First-principles data

CdHgI4 (P-4m2), neutral Cd vacancy, 24-atom cell | LDA | calculated widest gap near the Fermi level: 0.675 eV | calculated gap between filled and empty levels: 0.482 eV
defect chalcopyrite ZnGa2S4 | r2SCAN+rVV10 | calculated widest gap near the Fermi level: 2.891 eV | calculated gap between filled and empty levels: 2.891 eV
SnSi4C5 (R3m) | PBE+D3 | calculated widest gap near the Fermi level: 1.038 eV | calculated gap between filled and empty levels: 1.038 eV
Ge2Si (P3m1), In_Ge (site 6 of 8), 3.12% In doping | SCAN | calculated widest gap near the Fermi level: 0.268 eV | calculated gap between filled and empty levels: 0.000 eV
SnSi3 (P-4m2), O_i[0], 32-site supercell | HSE06@PBE | calculated widest gap near the Fermi level: 0.875 eV | calculated gap between filled and empty levels: 0.875 eV
PbSi2C3 (P63mc), Si_Pb[0], 36-site supercell | LDA | calculated widest gap near the Fermi level: 0.423 eV | calculated gap between filled and empty levels: 0.423 eV
Y2TaNbO8 (P1) | HSE06@PBE | calculated widest gap near the Fermi level: 4.736 eV | calculated gap between filled and empty levels: 4.736 eV
InGaPAs (Cm), P_As[0] (next to 1 Ga and 3 In), 36-site supercell | HSEsol | calculated widest gap near the Fermi level: 0.929 eV | calculated gap between filled and empty levels: 0.929 eV
CoAl2O4 (Fd-3m) | PBE0 | calculated widest gap near the Fermi level: 5.895 eV | calculated gap between filled and empty levels: 5.895 eV | largest spin moment on one atom: 2.501 μB; vs experimental value: ordered moment = 1.9 μB (spinel, for Co, 3 K, neutron powder diffraction); CoAl2O4 (Fd-3m): band gap = 3.9 eV (powder, nanostructure, diffuse reflectance)
Sc2InAl2N5 (R3m), Al_In[0], 40-site supercell | PBEsol | calculated widest gap near the Fermi level: 0.814 eV | calculated gap between filled and empty levels: 0.814 eV
GeSi3O8 (P2/m), neutral Si-on-Ge antisite, 48-atom cell | LDA | calculated widest gap near the Fermi level: 3.928 eV | calculated gap between filled and empty levels: 3.928 eV
Sc2GaAlO6 (R3) | PW91 | calculated widest gap near the Fermi level: 4.314 eV | calculated gap between filled and empty levels: 4.314 eV
Mg2SnSiN4 (C2), Al_Si, 1 of 4 replaced | PBE | calculated widest gap near the Fermi level: 2.230 eV | calculated gap between filled and empty levels: 0.000 eV
Ga2Al4PAs5 (Cm), As_Al[0] (site 4 of 4), 36-site supercell | r2SCAN | calculated widest gap near the Fermi level: 0.433 eV | calculated gap between filled and empty levels: 0.433 eV
Zn2GaAl3O8 (R-3m), In_Zn, 1 of 4 replaced | PW91 | calculated widest gap near the Fermi level: 2.874 eV | calculated gap between filled and empty levels: 0.000 eV
antiperovskite Ca3NBi (Pm-3m), Sn substituting for Bi, 25% Sn | PBE+D3(BJ) | calculated widest gap near the Fermi level: 0.208 eV | calculated gap between filled and empty levels: 0.000 eV